At the PET-OMat-S (machine-learned potential) level, Ga₅AlN₂P₄ (P3m1, No. 156) shows a lowest optical phonon at the zone centre (negative if imaginary) of 49.87 cm⁻¹.
According to DFT-LDA, CsCdHgGaSe4 (C2) has a calculated band gap of 1.02 eV.
At the r2SCAN meta-GGA level, SrAl2O4 (P21/m) (remark: doubtful) shows a hole mass (harmonic mean over directions) of 1.059 m_e.
Experiment gives unstrained Ti3Pt (Pm-3n) a volume of 15.91 Å³/atom (diffraction). According to MEAM (force field), A15 Ti₃Pt (+1% (111) biaxial strain) has a volume of 16.6 Å³ per atom.
According to DFT (PBEsol), CdZn2SeTe2 (Imm2) has a volume of 27.9 Å³ per atom.
According to HSE06 hybrid DFT, MgPb₃SeTe₃ (R3m, No. 160) has a calculated smallest direct gap of 1.601 eV.
According to SOGGA11, Zr4V4Al3Ga (Amm2) has a density of states within about 0.4 eV of the Fermi level of 1.114 states/eV per atom.
According to DFT (PBEsol), Ag2ZnI4 (P-42m) has a formation energy of -0.53 eV per atom.
According to HSE06 hybrid DFT, MoP (P-6m2) has a lowest optical phonon at the zone centre (negative if imaginary) of 419.9 cm⁻¹.
According to r2SCAN+SOC, Ti₄TaC₄ (I4/m, No. 87) has a formation energy of -0.95 eV per atom.
According to OFR2, Fr₃Cs₃H₂Cl₄ (C2/m, No. 12) has a mean electron effective mass of 0.49 electron masses.
At the HSE06 hybrid DFT level, SrS3 (P-421m) shows a formation energy of -1.09 eV per atom.